Simulation summary

PET-OMat-S (machine-learned potential) gives a neutral sodium-on-lead antisite in HgLi₄Na₂Pb (space group P4/mmm) (32-atom cell, from the pure elements) a defect formation energy of 1.39 eV.
PET-OMat-S (machine-learned potential) gives ordered Zr₀.₂₅Ti₀.₇₅Re₂ (space group P3m1) a G_Hill of 55.88 GPa, a Hill-averaged Young's modulus of 156.3 GPa, a maximum phonon frequency at Γ (simulation cell) of 267.4 cm-1, an E_mix (ref. ZrRe₂ and TiRe₂, both P63/mmc) of 3.315 meV/atom, a Poisson's ratio (Voigt–Reuss–Hill average) of 0.398 and a longitudinal sound speed in the polycrystalline material of 4.807 km/s.
GGA-PBE gives the (010) surface of InSn (space group C2/m) (11.5 Å film) (remark: doubtful: it includes the strain energy of another functional's geometry) an E_surf of 0.28 J m⁻².
GGA-PBE gives the (101) surface of PtCuAl4 (space group P4/mmm) (6.7 Å film) a density of electronic states g(E) within roughly 0.2 eV on either side of the Fermi level of 0.344 states/eV per atom.
GGA-PBE gives the (11-20) surface of MgHgO2 (space group P3m1) (10.1 Å film) an electron affinity (EA) of 5.33 eV.
PBE+D3(BJ) gives ordered Ga₀.₄Al₀.₆Sb(0 1 0) surface (space group Cm) (8.8 Å film) (remark: doubtful: it includes the strain energy of another functional's geometry) an E_surf of 0.69 J m⁻².
GGA-PBE predicts that silicon-site bismuth in sinoite (N₂OSi₂) (8.33% Bi) has a total spin magnetic moment of the cell of 1 μ_B and a max. atomic spin moment ms of 0.177 μ_B.
GGA-PBEsol predicts that CGaTa₂ MAX phase(101̄0) surface (13.4 Å film) has a WF of 4.28 eV.
r2SCAN meta-GGA predicts that iridium-site iron in CsCl-type GaIr (space group Pm3̄m) (1 in 16) has an a-axis lattice constant of 3.022 Å, an average bond length at the dopant site (8 nearest neighbors) of 2.537 Å and a change in cell volume per atom of -0.779 %.
GGA-PBEsol predicts that ordered W₀.₅Mo₀.₅Si₂(0 1 0) surface (space group Cmmm) (15.7 Å film) has a mean nearest-neighbour distance of 2.563 Å, a geometric slab thickness excluding atomic radii of 14.18 Å and a minimum interatomic distance of 2.512 Å.
When O2Ti (P42/mnm) is measured, the volume is 10.39 Å³/atom (diffraction). Buckingham (force field) gives O₂Ti (space group P3₁21) a volume per atom of 21.4 Å^3/atom.
GGA-PBEsol gives the (11-20) surface of CdHgSeTe (space group R3m) (6.7 Å film) an electron affinity (EA) of 4.34 eV.
When In4Te3 (Pnnm) is measured, the formation enthalpy is -235.5 kJ/mol (powder, 298.15 K, bomb calorimetry of the reaction with Te to InTe). GGA-PBEsol predicts that In₄Te₃ (space group R3̄m) has a formation energy from the elements of -0.25 eV/atom.
r2SCAN meta-GGA predicts that a neutral germanium-on-tellurium antisite (site 1 of 4) in Ge₄SSnTe₄ (space group Cm) (30-atom cell, from the pure elements) (remark: doubtful: it includes the strain energy of another functional's geometry) has a defect formation energy of 1.81 eV.
GGA-PBEsol predicts that Nb substituting for Zr in ZrO2 (space group P42/nmc) (under -0.5% of biaxial strain in the (001) plane, 25% Nb) has an a-axis lattice constant of 3.569 Å, a unit cell dimension c of 5.150 Å, an average bond length at the dopant site (4 nearest neighbors) of 1.992 Å and a change in cell volume per atom of -0.718 %.
As measured, bulk CaGe2Pd2 (I4/mmm) has a band gap of 0 eV (a metal, no gap). DFT-LDA predicts that CaGe₂Pd₂(1 0 0) surface (space group I4/mmm) (8.7 Å film) has a calculated bandgap energy of 0.00 eV.
PBE+D3(BJ) gives a neutral sulfur vacancy (site 1 of 4) in MoS₄Te₄W₃ (space group Pm) (24-atom cell, from the pure elements) a defect formation energy of 2.66 eV.
GGA-PBE predicts that CoNiSi₄(0 0 1) surface (space group C2/m) (12.9 Å film) has a WF of 4.96 eV.
SevenNet-l3i5 (machine-learned potential) predicts that B₂NP (space group R3m) (remark: doubtful: it relaxed to a cell whose proportions differ from the given one's by over 8%) has a volume per atom of 8.1 Å^3/atom.
r2SCAN meta-GGA gives AgAuNa₆O₂ (space group Fm3̄m) a hole effective mass (harmonic mean over directions) of 0.571 mₑ and an E_mix (ref. Na₃AuO and Na₃AgO, both Pm3̄m) of 0.122 meV/atom.
GGA-PBE predicts that a 2D sheet of CdNiO₂ has a net spin moment of 0.36 μB/atom.
When GaP (F-43m) is measured, the ionisation energy is 6.01 eV. HSE06@PBE gives wurtzite GaP(112̄0) surface (space group P6₃mc) (5.8 Å film) a VBM depth below vacuum of 6.11 eV.
HSE06@PBE predicts that the (11-20) surface of SiSn (space group P3m1) (4.2 Å film, hydrogen-capped) has an electron affinity (EA) of 2.72 eV.
AM05 predicts that a neutral palladium vacancy in Heusler GaLiPd₂ (space group Fm3̄m) (32-atom cell, from the pure elements) (remark: doubtful: it includes the strain energy of another functional's geometry) has a defect formation energy of 1.48 eV.
GGA-PBEsol predicts that a neutral silicon vacancy (site 1 of 2) in GeN₄Si₂ (space group Cc) (28-atom cell) has a total spin magnetic moment of the cell of 4 μ_B and a max. atomic spin moment ms of 0.458 μ_B.
DFT-LDA predicts that L11 CuNi (space group R3̄m) (remark: doubtful) has a density of electronic states g(E) within roughly 0.2 eV on either side of the Fermi level of 0.823 states/eV per atom.
r2SCAN meta-GGA predicts that FeNi₆Pt (space group P4/mmm) has a density of electronic states g(E) within roughly 0.4 eV on either side of the Fermi level of 0.917 states/eV per atom, a near-EF spin polarization of -64.47 % and a max. atomic spin moment ms of 3.107 μ_B.
GGA-PBE predicts that O substituting for N in Zr2CN (space group P4/mmm) (1 in 8) has a density of electronic states g(E) within roughly 0.4 eV on either side of the Fermi level of 0.251 states/eV per atom.
r2SCAN meta-GGA gives Sc4In3N7 (space group C2/m) an a-axis lattice constant of 10.23 Å, a cell parameter along the b axis of 4.569 Å and a unit cell dimension c of 7.221 Å.
PET-OMat-S (machine-learned potential) gives Br₂Sr(1 0 0) surface (space group Pnma) (17.3 Å film) an E_surf of 0.09 J m⁻².
GGA-PBEsol predicts that a (11-20) film of ScAlN2 (about 8 Å thick ({110} on the underlying cubic axes), with B for the outermost Al) has a calculated minimum direct band gap of 0.959 eV.
DFT-LDA predicts that Mo₄Ta(1 1 0) surface (space group I4/m) (9.9 Å film) has a density of electronic states g(E) within roughly 0.2 eV on either side of the Fermi level of 0.673 states/eV per atom.